- GeAsS3 [C2/m, monoclinic]: rev-vdW-DF2 (remark: doubtful) electron effective mass m* 0.28 mₑ
- SrMg2NiF8 [P2/m, monoclinic]: PBEsol (remark: doubtful) electron effective mass m* 3.75 mₑ
- ZrSi2 [Cmcm], at 20 GPa: HSE06 density of states N(E) averaged over approximately EF ± 0.2 eV 0.139 states/eV per atom
- In2NSb [R3m, rhombohedral], under +1.5% shear between [0001] and [11-20]: PET-OMat-S (machine-learned potential) strain energy 0.214 meV/atom, shear stress 0.137 GPa
- rhombohedral antimony(III) telluride, under +3.6% shear between [11-20] and [1-100]: optPBE-vdW strain energy 3.425 meV/atom, shear stress 0.883 GPa
- ordered In0.8Ga0.2As [I-4, tetragonal]: r²SCAN0 calculated lowest direct bandgap 1.365 eV [expt.: In0.8Ga0.2As (alloy, F-43m): band gap = 0.51 eV (film, 300 K, direct; epitaxial single crystal on (100) GaAs, n = 1e17-1e18 cm-3, electroreflectance)]
- LaBiIn2O6 [P-6m2, hexagonal]: r²SCAN electron effective mass m* 0.51 mₑ
- SrMgLa2O5 [Immm, orthorhombic]: rSCAN cell volume per atom 15.0 A^3/atom
- IrCu4 [Immm]: r²SCAN density of states N(E) averaged over approximately EF ± 0.2 eV 0.548 states/eV per atom
- Ni2Al3 [I4/mmm, tetragonal], ε = +2.4% along [100], all other strain components zero: N12 density of states N(E) averaged over approximately EF ± 0.2 eV 0.257 states/eV per atom, strain energy 4.908 meV/atom, applied uniaxial stress (σ > 0 for tension) 5.469 GPa
- cubic rhenium trioxide: r²SCAN Debye characteristic temperature from elastic data 598.3 K [expt.: Debye temperature = 544.8 K (cubic, single crystal, 300 K, from elastic constants, from Hill average of single-crystal elastic constants, ultrasonic pulse)]
- dihafnium nitride (Hf2N) [I41/amd, tetragonal], cell parameters taken from Ti2N: r²SCAN density of states N(E) averaged over approximately EF ± 0.2 eV 0.352 states/eV per atom
- sulfur (S) [C2/c, monoclinic]: HSE06+D3 cell volume per atom 27.1 A^3/atom [expt.: volume = 24.55 Å³/atom (163 K, diffraction)]
- CaRhCoP2 [I-4m2, tetragonal]: r²SCAN-L magnetic moment per atom 0.21 μB per atom
- Fe5GaCd2 [P4/mmm, tetragonal]: PBEsol+DMFT calculated bandgap energy 0.00 eV
- PbZn2O3 [Immm, orthorhombic]: HSE06 calculated lowest direct bandgap 2.911 eV
- NbCo3Si4 [R3, rhombohedral]: BLYP density of states N(E) averaged over approximately EF ± 0.2 eV 0.911 states/eV per atom
- Ba2Pt2Pd2P3 [I-4m2]: r²SCAN+D3(BJ)-ATM density of states N(E) averaged over approximately EF ± 0.2 eV 0.386 states/eV per atom
- Fe3C2 [Cmcm, orthorhombic]: optPBE-vdW density of states N(E) averaged over approximately EF ± 0.2 eV 0.658 states/eV per atom, degree of spin polarisation around EF -54.46 %, max. atomic spin moment ms 1.649 μB
- NaIBr2 [R-3m, rhombohedral]: PBEsol+D3 (remark: doubtful: it relaxed to a cell whose proportions differ from the given one's by over 8%) reciprocal of the direction-averaged inverse hole effective mass 1.154 mₑ
- V2Sn3S2Se8 [P3m1, trigonal]: TASK density of states N(E) averaged over approximately EF ± 0.4 eV 0.374 states/eV per atom, degree of spin polarisation around EF 75.07 %, max. atomic spin moment ms 1.823 μB
- LiTiRhSn [F-43m, cubic], cell parameters taken from LiZrRhSn: MACE-MPA-0 (machine-learned potential) arithmetic mean of the Voigt and Reuss shear moduli 34.77 GPa, Hill-averaged Young's modulus 91.76 GPa, C11 115.2 GPa, C12 69.46 GPa, C44 46.03 GPa, isotropic Poisson ratio (VRH) 0.320
- copper(II) chloride (CuCl2), sheet, -2.4% in-plane uniaxial strain perpendicular to the shortest lattice vector: r²SCAN (remark: doubtful) magnetic moment per atom 0.33 μB per atom
- TaNb2VN4 [Pmm2, orthorhombic], +1% (001) biaxial strain: PBEsol strain energy 4.741 meV/atom, average in-plane stress (tensile positive) 7.404 GPa
- Ag4Pt3 [Imm2, orthorhombic]: PBEsol enthalpy of formation 0.03 eV per atom
- Lu6In2O [Fm-3m], -1% biaxial strain in the (001) plane: PET-MAD-S 1.6 (machine-learned potential) cell volume per atom 22.9 A^3/atom
- Pb3Hg2S5 [C2/m, monoclinic]: SevenNet-l3i5 (machine-learned potential) frequency of the lowest Γ-point optical mode (negative values denote imaginary frequencies) -32.22 1/cm
- PbSi6C3Ge4 [Cm, monoclinic]: LDA (remark: doubtful: it includes the strain energy of another functional's geometry) enthalpy of formation 0.18 eV per atom
- In4SnC2S [P-6m2]: r²SCAN cell volume per atom 18.5 A^3/atom
- Al2Se3S2 [Cm, monoclinic], -1% strain applied along the [010] axis: PBEsol cell volume per atom 22.1 A^3/atom
- YTa7O19 [P-6c2], +1.5% biaxial strain in the (0001) plane, other dimensions held: PBEsol strain energy 8.193 meV/atom, average in-plane stress (tensile positive) 6.868 GPa
- PbH3Br [Cmc21, orthorhombic]: HSE06+D3 cell parameter a 7.827 Å, b-axis lattice constant 5.902 Å, lattice parameter c 8.795 Å, ρ_calc 4.743 g/cm³, average nearest-neighbor distance 1.953 Å, shortest Br–X distance (X in the first shell) 2.842 Å